Formula  Symmetry  System  Theory  Remark  Result  experiment
HfSnS₂Se₂  C2, no. 5  point defect Al(Sn), on 1 of 5 sublattice sites  HSE06@PBE  doubtful  computed widest DOS gap near the Fermi level EF 1.301 eV  -
scandium monosulfide  R-3m, no. 166  point defect Cl(S), +3% (111) epitaxial strain, dopant fraction 1/16  GGA-PBE  -  cell length a 3.803 Å; unit-cell parameter c 8.813 Å; mean distance between the dopant and its 6 nearest neighbours 2.845 Å; change in average atomic volume 0.487 %  -
BaCa₂NSb  P4/mmm, no. 123  -  GGA-PBE  doubtful  unit-cell parameter c 5.441 Å  -
HfTa₂NbC₄  I4/mmm, no. 139  point defect Nb(Ta)[0], 32 atoms/cell  GGA-PBEsol  -  DOS near EF (about ±0.4 eV) 0.293 states/eV per atom  -
Fe2Co4Ni  -  (100) film, about 10 Å thick (on the ordered crystal's own axes), with Mn for the outermost Co  GGA-PBEsol  -  workfunction 4.3 eV  -
antimony sulfide  Pnma, no. 62  two-dimensional crystal, 1 layer thick  DFT-LDA  -  electron affinity (EA) 4.4 eV  -
LaBO3  -  (010) film, about 8 Å thick, with S for the outermost O  r2SCAN meta-GGA  -  valence band maximum below the vacuum level 5.6 eV  -
GaAlO₃  R3c, no. 161  -  HSE06@PBE  -  computed E_gap 5.7 eV  GaAlO3 (alloy, R-3c): band gap = 6.45 eV (film, XPS energy-loss onset)
rock-salt yttrium mononitride(0 0 1) slab  Fm-3m, no. 225  17.2 Å thick film  r2SCAN meta-GGA  -  valence band maximum below the vacuum level 3.3 eV  -
SrPtAs  P63/mmc  -  GGA-PBE  -  mean atomic volume 24 Å³/atom  -
LaIn₃  Pm-3m, no. 221  -  PBEsol+D3(BJ)  -  DOS near EF (about ±0.2 eV) 0.566 states/eV per atom; average band velocity magnitude at EF 4.616 10⁵ m/s  -
In₆P₃BiSb₂  Cm, no. 8  -  DFT-LDA  -  DOS near EF (about ±0.4 eV) 0.099 states/eV per atom  -